Computed values

At the r2SCAN level, In<sub>9</sub>Ir<sub>2</sub>Ba [P6/mmm] shows a DOS within ~0.4 eV of E<sub>F</sub> of 0.212 states/eV per atom.
At the PBEsol level, P on the Cu site (P<sub>Cu</sub>) in orthorhombic Cu<sub>2</sub>GeSe<sub>3</sub> (sublattice concentration 1/10) (remark: doubtful: it relaxed to a cell whose proportions differ from the given one's by over 8%) shows a DOS within ~0.4 eV of E<sub>F</sub> of 0.207 states/eV per atom.
At the rMS-RPBEl level, Mn<sub>4</sub>As<sub>6</sub>S<sub>3</sub> [R3m] (remark: doubtful: the average over energy may be far from the value at the Fermi level itself, and can even change the other way) shows a DOS within ~0.4 eV of E<sub>F</sub> of 0.236 states/eV per atom.
At the r2SCAN level, Ni<sub>2</sub>YB<sub>2</sub>C [I4/mmm] shows a DOS within ~0.4 eV of E<sub>F</sub> of 0.401 states/eV per atom.
According to BEEF-vdW, a neutral Os vacancy in PbOsO3 [I41/amd] (40-atom cell) has a DOS within ~0.4 eV of E<sub>F</sub> of 0.599 states/eV per atom.
According to PBEsol, a neutral missing Te atom (v<sub>Te</sub>) (next to 2 Ga and 4 In) in Ga<sub>3</sub>In<sub>4</sub>Te<sub>6</sub>Se [P-1] (simulation box of 28 atoms) has a DOS within ~0.4 eV of E<sub>F</sub> of 0.362 states/eV per atom.
According to r2SCAN, Al<sub>2</sub>Cd<sub>5</sub>ZnPt<sub>8</sub> [Amm2] has a DOS within ~0.4 eV of E<sub>F</sub> of 0.240 states/eV per atom and a ΔH<sub>mix</sub> relative to Pt<sub>4</sub>Zn<sub>3</sub>Al (I4/mmm) and Pt<sub>4</sub>Cd<sub>3</sub>Al (I4/mmm) of 28.87 meV per atom.
According to r2SCAN, Bi substituting for V (site 1 of 9) in V9Te8 [P1] (1 in 18) (remark: doubtful) has a DOS within ~0.4 eV of E<sub>F</sub> of 0.402 states/eV per atom, a spin polarization around the Fermi energy of 64.20 %, a total magnetization of the cell of 24 μB and a max. atomic spin moment m<sub>s</sub> of 2.518 μB.
According to PBEsol, NbCaSr<sub>2</sub>O<sub>6</sub> [P2<sub>1</sub>/c] has a DOS within ~0.4 eV of E<sub>F</sub> of 0.983 states/eV per atom.
According to MN15-L, Pt2PdCu3 [P4/mmm] has a DOS within ~0.4 eV of E<sub>F</sub> of 0.839 states/eV per atom.
According to PBEsol, La on the Yb site (La<sub>Yb</sub>) in Os<sub>7</sub>Yb<sub>4</sub>Ge<sub>6</sub> [Im-3m] (sublattice concentration 1/8) has a DOS within ~0.4 eV of E<sub>F</sub> of 1.832 states/eV per atom.
According to BEEF-vdW, Cr substituting for Si in fluorite-type CoSi2 [Fm-3m] (1 in 16) has a DOS within ~0.4 eV of E<sub>F</sub> of 0.397 states/eV per atom.
According to LDA, HgPb3Te4 [Pm-3m] (remark: doubtful) has a DOS within ~0.4 eV of E<sub>F</sub> of 0.349 states/eV per atom.
According to MS0, rock-salt TiO has a DOS within ~0.4 eV of E<sub>F</sub> of 0.639 states/eV per atom.
According to HSE06, AuPdTi<sub>6</sub> [Pm-3] has a DOS within ~0.4 eV of E<sub>F</sub> of 0.798 states/eV per atom.
According to BEEF-vdW, LaFePtB2 [F222] (remark: doubtful: the average over energy may be far from the value at the Fermi level itself, and can even change the other way) has a DOS within ~0.4 eV of E<sub>F</sub> of 0.495 states/eV per atom.
According to AM05, TaCo2Al [Fm-3m] has a DOS within ~0.4 eV of E<sub>F</sub> of 0.648 states/eV per atom and a max. atomic spin moment m<sub>s</sub> of 0.887 μB. Experimentally, TaCo2Al (Fm-3m) has an ordered moment of 0.75 μB (for Co).
According to PBEsol, Nb substituting for Zr in Hf2ZrC3 [P-3m1] (25% Nb) has a DOS within ~0.4 eV of E<sub>F</sub> of 0.188 states/eV per atom.
At the LAK level, RhLa [P2<sub>1</sub>/m] shows a DOS within ~0.4 eV of E<sub>F</sub> of 0.437 states/eV per atom.
According to optB88-vdW, Si substituting for Al in ZrCu4Al [F-43m] (1 in 4) has a DOS within ~0.4 eV of E<sub>F</sub> of 0.613 states/eV per atom.
At the r2SCAN level, AuSb(100) [Pnma] (t<sub>film</sub> = 12.3 Å) shows a DOS within ~0.4 eV of E<sub>F</sub> of 0.393 states/eV per atom.
According to HSE06, a neutral missing Ta atom (v<sub>Ta</sub>) (site 3 of 3) in MoW<sub>3</sub>Ta<sub>3</sub> [Cm] (simulation box of 28 atoms) has a DOS within ~0.4 eV of E<sub>F</sub> of 0.577 states/eV per atom.
At the r2SCAN level, a neutral missing Sc atom (v<sub>Sc</sub>) (next to 7 Ag, 1 Cu and 6 Sc) in CuAg<sub>5</sub>Sc<sub>6</sub> [Immm] (simulation box of 24 atoms) shows a DOS within ~0.4 eV of E<sub>F</sub> of 0.821 states/eV per atom.
According to optB88-vdW, a neutral Al-on-Zn antisite (Al<sub>Zn</sub>) (site 1 of 2) in AlZn<sub>3</sub>Zr<sub>4</sub> [P4/mmm] (simulation box of 32 atoms) has a DOS within ~0.4 eV of E<sub>F</sub> of 0.722 states/eV per atom.
According to PBEsol, RhMg<sub>2</sub>Ca [Pnma] has a DOS within ~0.4 eV of E<sub>F</sub> of 0.484 states/eV per atom.
At the r2SCAN+SOC level, Al on the vanadium site (Al<sub>V</sub>) in 1T-VS<sub>2</sub> [P-3m1] (11.1% Al-doped) shows a DOS within ~0.4 eV of E<sub>F</sub> of 0.457 states/eV per atom, a total magnetization of the cell of 7.17 μB, a max. atomic spin moment m<sub>s</sub> of 1.223 μB and a largest single-atom μ<sub>orb</sub> (magnitude) of 0.016 μB.
At the LAK level, a neutral Ti-on-Cr antisite (Ti<sub>Cr</sub>) in Cr<sub>4</sub>TaTi [F-43m] (simulation box of 24 atoms) shows a DOS within ~0.4 eV of E<sub>F</sub> of 0.520 states/eV per atom.
According to r2SCAN, a neutral missing Au atom (v<sub>Au</sub>) (site 3 of 3) in GaAu<sub>4</sub>La<sub>2</sub>Si<sub>3</sub> [P-4m2] (simulation box of 30 atoms) has a DOS within ~0.4 eV of E<sub>F</sub> of 0.378 states/eV per atom.
According to PBEsol, Ir8ZnSn15 [F-43m] has a DOS within ~0.4 eV of E<sub>F</sub> of 0.462 states/eV per atom.
At the PBEsol+SOC level, AlFe<sub>3</sub>Si<sub>2</sub> [P4/mmm] shows a DOS within ~0.4 eV of E<sub>F</sub> of 0.628 states/eV per atom.
According to r2SCAN+SOC, TiHf4NbC6 [P3m1] has a DOS within ~0.4 eV of E<sub>F</sub> of 0.190 states/eV per atom.
According to BEEF-vdW, Ni on the Co site (Ni<sub>Co</sub>) in CoMn<sub>2</sub>Cr [Fm-3m] (sublattice concentration 1/8) (remark: doubtful) has a DOS within ~0.4 eV of E<sub>F</sub> of 0.681 states/eV per atom, a spin polarization around the Fermi energy of 20.43 %, a total magnetization of the cell of 39.67 μB and a max. atomic spin moment m<sub>s</sub> of 2.959 μB.